When M′-neodymium orthotantalate (+1% equibiaxial strain in (010)) is calculated with PET-OMat-S (machine-learned potential), the volume per atom is 13.7 Å3/atom. Experimentally, unstrained NdTaO4 (C2/c) has a volume of 13.06 Å³/atom (diffraction).

We ran PBE+rVV10L on VNbO4 (Cmmm) (+3% equibiaxial strain in (010)) and found that its near-Fermi-level density of states (DOS, window half-width ≈ 0.2 eV) is 0.578 states/eV per atom, its degree of spin polarisation around EF is 86.69 % and its max. atomic spin moment ms is 1.600 μB.

We ran r2SCAN meta-GGA on HfMo2N3 (C2/m) and found that its near-Fermi-level density of states (DOS, window half-width ≈ 0.4 eV) is 0.325 states/eV per atom.

When ordered Sn0.125Si0.375Ge0.5 (P-43m) (+1% equibiaxial strain in (001)) is calculated with GFN1-xTB (tight binding), the min. optical phonon freq. at Γ (imag. as negative) is 53.11 cm-1.

When BaCa2S3 (P-3m1) is calculated with PET-OMat-S (machine-learned potential), the Voigt–Reuss–Hill shear modulus is 31.69 GPa, the VRH Young's modulus is 78.60 GPa, the elastic stiffness constant C11 is 87.66 GPa, the elastic stiffness constant C12 is 28.66 GPa, the elastic stiffness constant C13 is 33.03 GPa and the elastic stiffness constant C33 is 89.48 GPa.

We ran DFT-LDA on ZrWSiN (R3m) and found that its near-Fermi-level density of states (DOS, window half-width ≈ 0.2 eV) is 0.619 states/eV per atom and its average band velocity magnitude at EF is 3.521 10⁵ m/s.

When indium monoarsenide (P6_3/mmc) is calculated with GFN1-xTB (tight binding) (remark: doubtful: it relaxed to a cell whose proportions differ from the given one's by over 8%), the volume per atom is 19.1 Å3/atom. Experimentally, InAs (F-43m) has a volume of 27.79 Å³/atom (diffraction).

When Mn2OS (P2_1/m) is calculated with SevenNet-l3i5 (machine-learned potential) (remark: doubtful: it relaxed to a cell whose proportions differ from the given one's by over 8%; without LO-TO splitting), the maximum zone-center phonon frequency (no LO-TO splitting) is 435 cm-1.

We ran GGA-PBE on ordered InSb0.5As0.5 (R3m) and found that its calculated density is 5.358 g cm⁻³, its mean distance to the closest neighbouring atom is 2.742 Å, its lattice constant a is 4.540 Å, its unit cell dimension c is 44.42 Å and its average Sb-site bond length (4 nearest neighbors) is 2.834 Å.

We ran SevenNet-l3i5+D3(BJ) (machine-learned potential) on LiPS3 (C2/m) (ε = +2% along [010], all other strain components zero) and found that its strain energy is 0.870 meV atom⁻¹ and its uniaxial stress (+ tensile, − compressive) is 0.696 GPa.

We ran DFT-LDA on cubic germanium(II) telluride and found that its Voigt–Reuss–Hill shear modulus is 48.06 GPa, its VRH Young's modulus is 112.8 GPa, its elastic stiffness constant C11 is 177.1 GPa, its elastic stiffness constant C12 is -2.09 GPa, its elastic stiffness constant C44 is 30.82 GPa and its Voigt-Reuss-Hill Poisson ratio ν_VRH is 0.174. In experiments on GeTe (R3m), the shear modulus is 20 GPa (resonant ultrasound spectroscopy at room temperature) and the Young's modulus is 50.9 GPa (resonant ultrasound spectroscopy at room temperature). In experiments on GeTe (rhombohedral, R3m), the Poisson's ratio is 0.25 (ceramic, 300 K, derived from ultrasonic sound velocities).

When Ba2PtAuAs2 (P-6m2) (+1.5% biaxial strain in the (11-20) plane) is calculated with GGA-PBEsol, the near-Fermi-level density of states (DOS, window half-width ≈ 0.2 eV) is 0.348 states/eV per atom.

When InGa4AlN6 (P3m1) (ε = -3% along [0001], all other strain components zero) is calculated with revPBE, the electron band mass is 0.19 m0.

We ran GGA-PBE on Pd5GaAs (P4/mmm) and found that its computed electronic band gap is 0.00 eV.

When Pb3Ge5 (Pm) is calculated with PET-OMAD-S (machine-learned potential), the Voigt–Reuss–Hill shear modulus is 13.60 GPa, the VRH Young's modulus is 37.05 GPa, the Voigt-Reuss-Hill Poisson ratio ν_VRH is 0.362, the polycrystalline P-wave velocity is 2.947 km s⁻¹, the vt (polycrystal) is 1.371 km s⁻¹ and the θD^el is 150.9 K.

When AlB2N3 (Cm) is calculated with HSE06@PBE, the computed electronic band gap is 4.06 eV.

When WSeTe (P-6m2) (+1% equibiaxial strain in (0001)) is calculated with GLLB-SC, the mh* (harmonic average over directions) is 0.568 m0.

We ran r2SCAN meta-GGA on Ir11Ni (P-6m2) (remark: doubtful: it includes the strain energy of another functional's geometry) and found that its formation energy per atom is 0.10 eV/atom.

When a 2D slab of ordered Sn0.5Ge0.5F4 is calculated with GGA-PBE (remark: doubtful), the E_vac − E_CBM is 6.61 eV.

We ran r2SCAN meta-GGA on Ba2MgGe2O7 (P-42_1m) and found that its electron band mass is 0.42 m0.

When a 2D slab of Mn2FeO6 is calculated with GGA-PBE (remark: not the ground state), the total magnetic moment per atom is 0.89 μB per atom.

When InGa3N3As (P3m1) is calculated with GGA-PBE (remark: doubtful: the k-mesh, or the interpolation on it, may be too coarse), the near-Fermi-level density of states (DOS, window half-width ≈ 0.2 eV) is 0.117 states/eV per atom.

We ran DFT-LDA on TiMoTe4 (P-6m2) (+1.5% shear strain between [1-100] and [11-20]) and found that its near-Fermi-level density of states (DOS, window half-width ≈ 0.2 eV) is 0.364 states/eV per atom.

When ordered WSe0.25S1.75 (Cm) (-1.6% equibiaxial strain in (100)) is calculated with GGA-PBE (remark: doubtful), the electron band mass is 0.45 m0.

We ran DFT-LDA on rock-salt zirconium(III) nitride (-1.5% equibiaxial strain in (001)) and found that its min. optical phonon freq. at Γ (imag. as negative) is 497.9 cm-1.

When ordered Ba0.5Sr0.5ZrO3 (Amm2) (under biaxial strain of +4.5% in the (001) plane, other dimensions fixed) is calculated with GGA-PBEsol, the mean distance to the closest neighbouring atom is 2.244 Å, the min. Zr–1NN distance is 2.094 Å and the first-shell Zr bond distance (max.) is 2.205 Å.

We ran HSE06@PBE on MgZn5O6 (Cm) (ε = -3% along [100], all other strain components zero) and found that its computed electronic band gap is 3.02 eV.

When ordered Mg0.25Zn0.75O (Amm2) (ε = +2.25% along [001], all other strain components zero) is calculated with r²SCAN+D4, the computed lowest direct band-gap energy E_dir is 1.638 eV. Experiment gives Mg0.25Zn0.75O (alloy, P63mc) a band gap of 3.83 eV (film, optical absorption).

We ran GGA-PBE on AlVC2 (R3m) and found that its min. optical phonon freq. at Γ (imag. as negative) is 206.3 cm-1.

We ran GGA-PBEsol on CdO (Fm-3m) and found that its calculated density is 8.178 g cm⁻³, its mean distance to the closest neighbouring atom is 2.354 Å, its lattice constant a is 4.707 Å and its average Cd-site bond length (6 nearest neighbors) is 2.354 Å. Experimentally, CdO (Fm-3m) has a density of 8.15 g/cm³ (rock-salt) and a = 4.69 Å (sodium chloride structure, 298 K).

When SnMoS2Se2 (P2/m) is calculated with DFT-LDA (remark: doubtful: it includes the strain energy of another functional's geometry), the formation energy per atom is -0.43 eV/atom.

When AgCuAl4 (P4/mmm) is calculated with MACE-MPA-0 (machine-learned potential), the elastic stiffness constant C44 is 27.06 GPa.